Simulation summary

compound	space group	system	functional	remark	result	measured
rock-salt CsH	Fm-3m, no. 225	-	DFT-PBE	-	volume 33.2 Å³ per atom	volume = 32.40 Å³/atom (diffraction)
GaAl₂P₃	P3m1, no. 156	-	PET-MAD-S 1.6 (machine-learned potential)	-	energy of formation -0.67 eV per atom	-
AlB₂N₂P	P3m1, no. 156	+1.5% biaxial strain in the (0001) plane, other dimensions held	DFT-PBEsol	-	energy relative to the unstrained cell 6.068 meV/atom; mean in-plane stress, positive in tension 6.625 GPa	-
MoCu₂Al	F-43m, no. 216	-	DFT-PBEsol	-	lowest optical phonon at the zone centre (negative if imaginary) 171.0 cm⁻¹	-
BaHg	Pm-3m, no. 221	-	rSCAN	-	volume 36.9 Å³ per atom	-
ordered CdS₀.₅Te₀.₅	P-4m2, no. 115	-	DFT-PBEsol	without LO-TO splitting	top optical phonon 235 cm⁻¹	-
NaTl-type LiCd	Fd-3m	-	DFT-PBEsol	-	volume 18.1 Å³ per atom	-
wurtzite BP	P63mc	-	HSE06@PBE	-	computed smallest direct gap 3.600 eV	BP (F-43m): smallest direct gap = 4.25 eV (film, photo- and electroreflectance)
LaB₆	Pm-3m, no. 221	-	WC	-	density of states within about 0.2 eV of the Fermi level 0.130 states/eV per atom	-
2H delafossite CuGaO₂	-	-	DFT-PBEsol	doubtful	thermal expansion coefficient along the c axis at 300 K 1.499 10⁻⁶/K	-
3R-CuAlO₂	-	at 6 GPa	PET-OMAD-S (machine-learned potential)	-	bulk modulus 204 GPa	CuAlO2 (R-3m): bulk modulus = 200 GPa (high-pressure X-ray diffraction)
elpasolite Cs₂AgSbCl₆	-	-	DFT-PBEsol	-	Poisson's ratio (Hill average) 0.345; longitudinal speed of sound in a polycrystal 3.367 km/s; transverse speed of sound in a polycrystal 1.637 km/s; elastic Debye temperature 177.3 K	-
BeZn2S3	P3m1	-	DFT (LDA)	-	energy of formation -0.97 eV per atom	-
SrHgO2	R-3m	-1.5% biaxial strain in the (0001) plane	DFT-r2SCAN	-	lattice constant a 3.783 Å; lattice constant c 19.33 Å; density 6.661 g/cm³; mean distance to the nearest neighbour 2.114 Å; shortest distance from Sr to its first shell of neighbours 2.511 Å; longest distance from Sr to its first shell of neighbours 2.511 Å	-
CaPb₃	Pm-3m, no. 221	-	DFT-PBE	without LO-TO splitting	top optical phonon 143 cm⁻¹	-
ordered CuI₀.₂₅Br₀.₇₅	P-43m, no. 215	-	PET-OMAD-S (machine-learned potential)	-	shear modulus (Hill average) 12.67 GPa; Young's modulus (Hill average) 35.16 GPa; highest zone-centre vibration of the computed cell 166.8 cm⁻¹; energy of mixing from CuBr and CuI in the F-43m structure 5.353 meV/atom; Poisson's ratio (Hill average) 0.388; longitudinal speed of sound in a polycrystal 3.506 km/s	-
theta-TaN	P-6m2	-	DFT-PBEsol	-	volume 10.7 Å³ per atom	volume = 10.78 Å³/atom (diffraction)
ScAl₂N₃	P3m1, no. 156	on the lattice of GaAl2N3	DFT-HSE06	-	computed band gap 4.15 eV	-
In2GaAs3	I-4m2	-	DFT-PBEsol	-	energy of formation -0.22 eV per atom	-
LaBi3	Pm-3m	-	DFT (LDA)	-	density of states within about 0.2 eV of the Fermi level 0.556 states/eV per atom	-
W	Im-3m, no. 229	-	DFT-PBEsol	-	bulk modulus 326 GPa	bulk modulus = 310 GPa (bcc)
rock-salt SrS	-	-	LAK	-	computed band gap 3.15 eV	band gap = 4.1 eV (298 K)
BaSe	Fm-3m, no. 225	on the lattice of BaS	PBE0@PBE	-	computed smallest direct gap 3.366 eV	unstrained BaSe (NaCl type, Fm-3m): smallest direct gap = 3.66 eV (single crystal, 2 K, direct gap at X point)
ZrWC₂	P-6m2, no. 187	-	DFT-PBEsol	-	volume 11.2 Å³ per atom	-